Simulation summary

Compound	Space group	Case	experiment	Functional	Result
WMoGe2Si2	Cmmm	(0 1 0) facet, 16.2 Å film	-	PET-MAD-S 1.6 (machine-learned potential)	specific surface energy 1.58 J m⁻²
TiNbSiGe	Pmmn	-	-	PW91	D(E) averaged from about 0.4 eV below to about 0.4 eV above EF 0.520 states/eV per atom
ordered Sc0.8In0.2N	R-3m	-	-	SCAN	computed largest eigenvalue gap in the neighborhood of the Fermi level 0.849 eV; computed energy separation between the highest filled and lowest empty states 0.849 eV
BiSbSe2Te	R3m	isolated sheet, 3 layers	-	PBE+D3(BJ)	cleavage energy Ecl 0.43 J m⁻²
Co4IrPtNi2Si8	Cm	-	-	r2SCAN	D(E) averaged from about 0.4 eV below to about 0.4 eV above EF 0.265 states/eV per atom
perovskite BaZrS3	Pnma	(1 0 0) facet, 7.1 Å film	bulk BaZrS3 (orthorhombic perovskite, Pnma): band gap 1.96 eV (single crystal, 80 K, photoluminescence)	HSE06@PBE	computed minimum direct energy gap 2.769 eV
CuAu-ordered GaP0.5As0.5	P-4m2	-	-	GFN1-xTB (tight binding)	volume per atom 23.2 Å^3/atom
Au3Cd2	C2/m	(0 0 1) facet, 9.5 Å film	-	PBEsol	D(E) averaged from about 0.2 eV below to about 0.2 eV above EF 0.305 states/eV per atom